## ordered ZnSn0.5Si0.5O3 [R3]
HSE06 results
elastic constant C33: 335.2 GPa
elastic constant C44: 104.1 GPa
Poisson's ratio (Hill average): 0.292
longitudinal speed of sound in a polycrystal: 7.752 km/s
transverse speed of sound in a polycrystal: 4.204 km/s
elastic Debye temperature: 653.2 K

## ZrTiPt2Si2 [P-4m2]
HSE06 results
elastic constant C33: 254.1 GPa
elastic constant C44: 92.49 GPa
Poisson's ratio (Hill average): 0.309
longitudinal speed of sound in a polycrystal: 5.544 km/s
transverse speed of sound in a polycrystal: 2.913 km/s
elastic Debye temperature: 372.1 K

## Ca3N2 [P63/mmc]
PBEsol results
elastic constant C33: 105.9 GPa
elastic constant C44: 41.30 GPa
Poisson's ratio (Hill average): 0.310
longitudinal speed of sound in a polycrystal: 6.560 km/s
transverse speed of sound in a polycrystal: 3.443 km/s
elastic Debye temperature: 432.2 K

## InAlO3 [P63/mmc]
PBEsol results
elastic constant C33: 318.1 GPa
elastic constant C44: 115.0 GPa
Poisson's ratio (Hill average): 0.299
longitudinal speed of sound in a polycrystal: 7.434 km/s
transverse speed of sound in a polycrystal: 3.978 km/s
elastic Debye temperature: 596.0 K

## NaCdI3 [R-3]
PBEsol results
elastic constant C33: 25.94 GPa
elastic constant C44: 6.53 GPa
Poisson's ratio (Hill average): 0.355
longitudinal speed of sound in a polycrystal: 2.398 km/s
transverse speed of sound in a polycrystal: 1.138 km/s
elastic Debye temperature: 115.8 K

## ScRhIn5 [P4/mmm]
PBEsol results
elastic constant C33: 133.9 GPa
elastic constant C44: 33.20 GPa
Poisson's ratio (Hill average): 0.319
longitudinal speed of sound in a polycrystal: 4.032 km/s
transverse speed of sound in a polycrystal: 2.077 km/s
elastic Debye temperature: 249.7 K

## CsSbTe2 [R3m]
vdW-DF2 results
elastic constant C33: 42.97 GPa
elastic constant C44: 14.58 GPa
Poisson's ratio (Hill average): 0.284
longitudinal speed of sound in a polycrystal: 2.859 km/s
transverse speed of sound in a polycrystal: 1.570 km/s
elastic Debye temperature: 146.7 K

## SbGaCl6 [R-3]
PBEsol results
elastic constant C33: 59.35 GPa
elastic constant C44: 26.93 GPa
Poisson's ratio (Hill average): 0.229
longitudinal speed of sound in a polycrystal: 3.844 km/s
transverse speed of sound in a polycrystal: 2.280 km/s
elastic Debye temperature: 260.8 K

## Nb2ZnAl3 [R-3m]
r2SCAN results
elastic constant C33: 326.6 GPa
elastic constant C44: 116.0 GPa
Poisson's ratio (Hill average): 0.199
longitudinal speed of sound in a polycrystal: 7.186 km/s
transverse speed of sound in a polycrystal: 4.405 km/s
elastic Debye temperature: 581.8 K

## Mg2NaAlSe4 [I-42m]
r2SCAN results
elastic constant C33: 41.16 GPa
elastic constant C44: 24.27 GPa
Poisson's ratio (Hill average): 0.353
longitudinal speed of sound in a polycrystal: 4.346 km/s
transverse speed of sound in a polycrystal: 2.073 km/s
elastic Debye temperature: 233.2 K

## Rb2NiH4 [I4/mmm]
r2SCAN results
elastic constant C33: 31.13 GPa
elastic constant C44: 7.28 GPa
Poisson's ratio (Hill average): 0.298
longitudinal speed of sound in a polycrystal: 3.000 km/s
transverse speed of sound in a polycrystal: 1.609 km/s
elastic Debye temperature: 197.7 K

## Mg3Pt2Cd2 [R-3m]
r2SCAN results
elastic constant C33: 117.9 GPa
elastic constant C44: 20.36 GPa
Poisson's ratio (Hill average): 0.395
longitudinal speed of sound in a polycrystal: 3.689 km/s
transverse speed of sound in a polycrystal: 1.537 km/s
elastic Debye temperature: 193.9 K

## BaSnV2O8 [P-3m1]
r2SCAN results
elastic constant C33: 89.34 GPa
elastic constant C44: 26.57 GPa
Poisson's ratio (Hill average): 0.312
longitudinal speed of sound in a polycrystal: 5.169 km/s
transverse speed of sound in a polycrystal: 2.702 km/s
elastic Debye temperature: 354.2 K

## MgZrS2 [P63/mmc]
PBEsol results
elastic constant C33: 212.1 GPa
elastic constant C44: 76.69 GPa
Poisson's ratio (Hill average): 0.239
longitudinal speed of sound in a polycrystal: 6.803 km/s
transverse speed of sound in a polycrystal: 3.984 km/s
elastic Debye temperature: 508.8 K

## Lu4AuCu2Ga [R-3m], constrained to the Sc4AuCu2Ga lattice
r2SCAN results
elastic constant C33: 236.5 GPa
elastic constant C44: 45.72 GPa
Poisson's ratio (Hill average): 0.340
longitudinal speed of sound in a polycrystal: 4.065 km/s
transverse speed of sound in a polycrystal: 2.001 km/s
elastic Debye temperature: 255.0 K

## In2ScPd3 [P4/mmm]
PBEsol results
elastic constant C33: 170.7 GPa
elastic constant C44: 56.21 GPa
Poisson's ratio (Hill average): 0.357
longitudinal speed of sound in a polycrystal: 4.444 km/s
transverse speed of sound in a polycrystal: 2.097 km/s
elastic Debye temperature: 271.9 K

## Ti4MoIr3 [I4/mmm], constrained to the Hf4MoIr3 lattice
PBEsol results
elastic constant C33: 239.8 GPa
elastic constant C44: 51.00 GPa
Poisson's ratio (Hill average): 0.298
longitudinal speed of sound in a polycrystal: 4.142 km/s
transverse speed of sound in a polycrystal: 2.221 km/s
elastic Debye temperature: 286.8 K

## ordered La2Ni3AuSi0.5Ge3.5 [I-42m]
PBEsol results
elastic constant C33: 192.2 GPa
elastic constant C44: 70.79 GPa
Poisson's ratio (Hill average): 0.299
longitudinal speed of sound in a polycrystal: 4.785 km/s
transverse speed of sound in a polycrystal: 2.561 km/s
elastic Debye temperature: 328.9 K

## Ta2WGe2 [P4/mbm]
HSE06 results
elastic constant C33: 296.1 GPa
elastic constant C44: 142.1 GPa
Poisson's ratio (Hill average): 0.283
longitudinal speed of sound in a polycrystal: 5.106 km/s
transverse speed of sound in a polycrystal: 2.810 km/s
elastic Debye temperature: 370.1 K

## Rb2PdNiH6 [P-3m1]
HSE06 results
elastic constant C33: 136.0 GPa
elastic constant C44: 4.20 GPa
Poisson's ratio (Hill average): 0.302
longitudinal speed of sound in a polycrystal: 3.323 km/s
transverse speed of sound in a polycrystal: 1.771 km/s
elastic Debye temperature: 237.1 K

## Mg2La2Sb2P [I4/mmm]
PBEsol results
elastic constant C33: 120.1 GPa
elastic constant C44: 23.60 GPa
Poisson's ratio (Hill average): 0.243
longitudinal speed of sound in a polycrystal: 4.459 km/s
transverse speed of sound in a polycrystal: 2.599 km/s
elastic Debye temperature: 285.8 K

## Ca2ZrO2Se2 [I4/mmm]
HSE06 results
elastic constant C33: 91.66 GPa
elastic constant C44: 38.62 GPa
Poisson's ratio (Hill average): 0.223
longitudinal speed of sound in a polycrystal: 5.864 km/s
transverse speed of sound in a polycrystal: 3.502 km/s
elastic Debye temperature: 431.4 K

## Cr6AgSe8 [R-3]
r2SCAN results
elastic constant C33: 178.2 GPa
elastic constant C44: 26.13 GPa
Poisson's ratio (Hill average): 0.362
longitudinal speed of sound in a polycrystal: 3.643 km/s
transverse speed of sound in a polycrystal: 1.695 km/s
elastic Debye temperature: 215.5 K

## ScRhGaAl4 [P4/mmm]
PBEsol results
elastic constant C33: 199.2 GPa
elastic constant C44: 69.44 GPa
Poisson's ratio (Hill average): 0.240
longitudinal speed of sound in a polycrystal: 6.496 km/s
transverse speed of sound in a polycrystal: 3.801 km/s
elastic Debye temperature: 492.1 K

## BaAu3Cu2 [P6/mmm], constrained to the BaPt3Cu2 lattice
r2SCAN results
elastic constant C33: 227.3 GPa
elastic constant C44: 44.52 GPa
Poisson's ratio (Hill average): 0.372
longitudinal speed of sound in a polycrystal: 3.962 km/s
transverse speed of sound in a polycrystal: 1.791 km/s
elastic Debye temperature: 229.3 K

## Y3AsO6 [R-3]
PBEsol results
elastic constant C33: 192.5 GPa
elastic constant C44: 54.88 GPa
Poisson's ratio (Hill average): 0.326
longitudinal speed of sound in a polycrystal: 6.622 km/s
transverse speed of sound in a polycrystal: 3.363 km/s
elastic Debye temperature: 464.5 K

## ScPt5As [P4/mmm]
PBEsol results
elastic constant C33: 298.7 GPa
elastic constant C44: 83.71 GPa
Poisson's ratio (Hill average): 0.331
longitudinal speed of sound in a polycrystal: 4.462 km/s
transverse speed of sound in a polycrystal: 2.242 km/s
elastic Debye temperature: 297.5 K

## ZrNbSi2As2 [P4mm]
PBEsol results
elastic constant C33: 299.8 GPa
elastic constant C44: 87.60 GPa
Poisson's ratio (Hill average): 0.226
longitudinal speed of sound in a polycrystal: 6.600 km/s
transverse speed of sound in a polycrystal: 3.929 km/s
elastic Debye temperature: 506.5 K

## Pd8Li [I4/mmm], constrained to the Pd8Cu lattice
PBEsol results
elastic constant C33: 226.7 GPa
elastic constant C44: 91.17 GPa
Poisson's ratio (Hill average): 0.340
longitudinal speed of sound in a polycrystal: 4.857 km/s
transverse speed of sound in a polycrystal: 2.391 km/s
elastic Debye temperature: 329.8 K

## La3CuTiS7 [P63]
PBEsol results
elastic constant C33: 91.51 GPa
elastic constant C44: 30.91 GPa
Poisson's ratio (Hill average): 0.298
longitudinal speed of sound in a polycrystal: 4.763 km/s
transverse speed of sound in a polycrystal: 2.553 km/s
elastic Debye temperature: 302.8 K

## C40 TaSi2 [P6422]
PBEsol results
elastic constant C33: 486.7 GPa
elastic constant C44: 140.4 GPa
Poisson's ratio (Hill average): 0.195
longitudinal speed of sound in a polycrystal: 6.604 km/s
transverse speed of sound in a polycrystal: 4.064 km/s
elastic Debye temperature: 549.2 K
experiment: C33 = 476.7 GPa (at room temperature, by resonant ultrasound spectroscopy), C44 = 143.7 GPa (resonant ultrasound spectroscopy), Poisson's ratio = 0.1892 (single crystal, resonant ultrasound spectroscopy), Debye temperature = 552 K (from elastic constants by resonant ultrasound spectroscopy)

## MoCu5 [P-62m]
PBEsol results
elastic constant C33: 318.6 GPa
elastic constant C44: 51.44 GPa
Poisson's ratio (Hill average): 0.348
longitudinal speed of sound in a polycrystal: 5.352 km/s
transverse speed of sound in a polycrystal: 2.587 km/s
elastic Debye temperature: 377.1 K